Crystal; Space group; Case; Functional; Remark; Result; measured
zinc-blende Si₀.₅Ge₀.₅; No. 216; -; Tersoff (force field); -; "shear modulus (Hill average) 56.96 GPa; Young's modulus (Hill average) 140.1 GPa; energy relative to the P3m1 structure -1.25 meV/atom; Poisson's ratio (Hill average) 0.230; Vickers hardness (empirical estimate) 8.601 GPa; longitudinal speed of sound in a polycrystal 6.424 km/s"; -
Hf₂Zr₅N₇; No. 12; -; LAK; doubtful: it includes the strain energy of another functional's geometry; formation energy -1.8 eV per atom; -
YIn₂N₃; No. 71; under biaxial strain of +1.6% in the (001) plane, other dimensions fixed; DFT (PBE); -; "energy relative to the unstrained cell 7.316 meV/atom; mean in-plane stress, positive in tension 5.675 GPa"; -
PdIrSi; No. 189; -; DFT (PBEsol); -; volume 14 Å³ per atom; -
AlN; No. 194; input structure in space group P63/mmc; LDA (VWN); doubtful: it includes the strain energy of another functional's geometry; energy relative to the wurtzite structure 687.3 meV/atom; -
Ba2TiNbO6; P4/mmm; -; DFT (PBE); -; "density 6.260 g/cm³; mean distance to the nearest neighbour 2.194 Å; lattice constant a 4.079 Å; lattice constant c 8.155 Å; mean distance from the Ti site to its 6 nearest neighbours 2.043 Å"; -
BiAlO3; Pmm2; -; revPBE+D3(BJ); doubtful; density of states within about 0.2 eV of the Fermi level 0.102 states/eV per atom; -
Ca₅CdO₆; No. 8; -; DFT (PBEsol); -; mean electron effective mass 0.42 electron masses; -
Pt₂InP; No. 31; uniaxial strain ε = -2% along [001]; DFT (LDA); -; density of states within about 0.2 eV of the Fermi level 0.323 states/eV per atom; -
ScN; P63/mmc; started as P63/mmc; DFT (PBE); -; volume 12 Å³ per atom; ScN (Fm-3m): volume = 10.94 Å³/atom (diffraction)
ZrSSe; -; ultrathin sheet; DFT (PBEsol); -; theoretical band gap 0.6 eV; -
WVS₃Te; No. 156; at the lattice parameters of WMoS₃Te; PBE+D3(BJ); -; "density of states within about 0.2 eV of the Fermi level 0.429 states/eV per atom; spin polarisation near the Fermi level -44.65 %; largest spin moment on one atom 0.683 μB"; -
MnFeCo₂; No. 99; uniaxial strain ε = +0.5% along [100]; DFT (PBEsol); doubtful; net magnetic moment 0.7 μB per atom; -
CsKTeCl₆; No. 216; uniaxial strain ε = +1% along [110]; PET-MAD-S 1.6 (machine-learned potential); -; "energy relative to the unstrained cell 0.153 meV/atom; uniaxial stress, positive in tension 0.169 GPa"; -
SnW2MoS8; P3m1; -3% uniaxial strain along [11-20]; PBE+D3(BJ); -; "density of states within about 0.4 eV of the Fermi level 0.097 states/eV per atom; energy relative to the unstrained cell 10.59 meV/atom; uniaxial stress, positive in tension -6.078 GPa"; -
TaCrN₂; No. 123; under biaxial strain of +4.5% in the (001) plane, other dimensions fixed; DFT (PBEsol); -; "mean distance to the nearest neighbour 2.112 Å; shortest distance from N to its first shell of neighbours 2.112 Å; longest distance from N to its first shell of neighbours 2.237 Å"; -
BeAl; No. 187; under 2 GPa pressure; DFT (PBE); -; "density of states within about 0.2 eV of the Fermi level 0.395 states/eV per atom; mean Fermi velocity 11.49 10⁵ m/s"; -
BaCaZr2O6; I-42m; on the lattice of BaSrZr2O6; HSE06@PBE; -; theoretical band gap 5.5 eV; -
TaRhCo₂; No. 123; -; DFT (PBE); doubtful: it includes the strain energy of another functional's geometry; formation energy -0.3 eV per atom; -
Ti₈Mo₄CN₃; No. 164; under 8 GPa pressure; DFT (r2SCAN); -; volume 13 Å³ per atom; -
TaMo₃As₄; No. 42; -; DFT (PBE); -; volume 17 Å³ per atom; -
AlNO4; P3221; -; MACE-MPA-0 (machine-learned potential); -; volume 10 Å³ per atom; -
Sc2InAlN4; R-3m; -; DFT (PBEsol); without LO-TO splitting; highest zone-center phonon frequency 673 cm⁻¹; -
InGaAl₂O₆; No. 8; -; DFT (PBE); -; "shortest distance from O to its first shell of neighbours 1.773 Å; longest distance from O to its first shell of neighbours 2.222 Å"; -